{"formula": "AlGaInSb3", "sg": "P3m1", "case": "+2.25% uniaxial strain along [1-100], other dimensions held", "xc": "PBEsol", "strain energy [meV/atom]": 3.962, "uniaxial stress (tension positive) [GPa]": 1.844}
{"formula": "ordered Hg0.8Mg0.2Se0.2Te0.8", "sg": "I-4", "xc": "SevenNet-l3i5 (machine-learned potential)", "average volume per atom [Å³ per atom]": 35}
{"formula": "wurtzite AlN", "sg": "P63mc", "observed": "electronic permittivity = 4.6, refractive index = 2.2", "xc": "PBEsol", "softest optical mode frequency at q = 0 (negative if unstable) [cm⁻¹]": 235.7, "mean clamped-ion dielectric constant": 4.532, "directionally averaged long-wavelength refractive index": 2.129, "optical anisotropy Δn (n_e − n_o)": 0.054}
{"formula": "CoFe2", "sg": "Fmmm", "case": "-2% biaxial strain in the (001) plane", "xc": "r2SCAN", "near-Fermi-level density of states (DOS, window half-width ≈ 0.2 eV) [states/eV per atom]": 0.418, "average band velocity magnitude at E_F [10⁵ m/s]": 5.494, "degree of spin polarisation around E_F [%]": -38.99, "highest spin magnetic moment among all atomic sites [μ_B]": 2.705}
{"formula": "Al5InSb6", "sg": "P31m", "xc": "HSE06@PBE", "calculated lowest direct band-gap energy E_dir [eV]": 1.328}
{"formula": "A-type Pr2O3", "case": "+1% biaxial strain in the (10-10) plane", "xc": "PBE", "near-Fermi-level density of states (DOS, window half-width ≈ 0.2 eV) [states/eV per atom]": 1.893, "degree of spin polarisation around E_F [%]": 100, "highest spin magnetic moment among all atomic sites [μ_B]": 1.876, "strain energy [meV/atom]": 1.014, "average of the two in-plane principal stresses (tension taken as positive) [GPa]": 1.070}
{"formula": "Ti3Co3Ge2Si", "sg": "P-6", "case": "+1% biaxial strain in the (0001) plane", "xc": "PBEsol", "length of lattice vector a [Å]": 6.093, "c [Å]": 3.688, "mass per unit volume [g/cm^3]": 6.914, "mean nearest-neighbor separation [Å]": 2.406, "min. Ti–1NN distance [Å]": 2.558, "distance from Ti to its farthest first-shell neighbor [Å]": 2.686}
{"formula": "CuAl", "sg": "P4/mmm", "case": "-1% biaxial strain in the (110) plane", "xc": "PBEsol", "remark": "without LO-TO splitting", "highest-frequency Γ mode without LO–TO splitting [cm⁻¹]": 285}
{"formula": "SnTaS4", "case": "atomically thin sheet, +1% biaxial strain in its plane", "xc": "PBE", "electron work function [eV]": 5.6}
{"formula": "ZnCd2SeTe2", "sg": "Imm2", "case": "+2% biaxial strain in the (100) plane", "xc": "PBEsol", "calculated E_gap [eV]": 0.3}
{"formula": "ordered Mg0.75Zn0.25S0.5Se0.5", "sg": "P3m1", "xc": "HSE06", "calculated E_gap [eV]": 3.2}
{"formula": "K2AgF4", "sg": "Cmmm", "observed": "K2AgF4 (Cmce): volume = 17.95 Å³/atom (200 K, diffraction)", "xc": "PBE", "average volume per atom [Å³ per atom]": 20}